DFT results

tetragonal HfSiS (P4/nmm, tetragonal); r2SCAN; calculated energy band gap: 0.00 eV; vs expt.: band gap 0 eV (PbFCl-type tetragonal, metallic, no gap)
rhombohedral SrCaNF (R3m, rhombohedral); HSE06; calculated energy band gap: 2.91 eV
cubic ScMgPt₂ (Fm-3m, cubic); r2SCAN; calculated energy band gap: 0.00 eV
ScSeCl (Pmmn); HSE06; calculated energy band gap: 2.29 eV
hexagonal Li₃HSe (P6₃/mmc, hexagonal); HSE06; calculated energy band gap: 4.71 eV
NaCdAs (Pnma); PBE; calculated energy band gap: 0.00 eV
tetragonal SrCeV₂O₈ (I-4m2, tetragonal); HSE06; calculated energy band gap: 3.07 eV
tetragonal NbCl₅ (I4/m, tetragonal); r2SCAN+rVV10; calculated energy band gap: 1.93 eV; vs expt.: NbCl5 (C2/m): band gap 2.7 eV
hexagonal ordered Ba₀.₅Sr₀.₅As (P6₃/mmc, hexagonal); DD-r2SCANH with spin-orbit coupling; calculated energy band gap: 0.65 eV
monoclinic LuTiNbO₆ (Cm, monoclinic); HSE06; calculated energy band gap: 5.07 eV
Na5NTe (P4/mmm); r2SCAN; calculated energy band gap: 0.00 eV
orthorhombic BaTeF₆ (Fdd2, orthorhombic); HSE06; calculated energy band gap: 7.12 eV
orthorhombic Ho₂TiO₅; HSE06 (remark: 4f levels left out); calculated energy band gap: 5.20 eV
tetragonal CsCuBr₂ (P4/nmm, tetragonal); r2SCAN+rVV10; calculated energy band gap: 1.57 eV
monoclinic Ac₃O₄Br (Cm, monoclinic); r2SCAN; calculated energy band gap: 3.38 eV
rhombohedral ScInSb₂O₆ (R3, rhombohedral); r2SCAN+rVV10; calculated energy band gap: 3.27 eV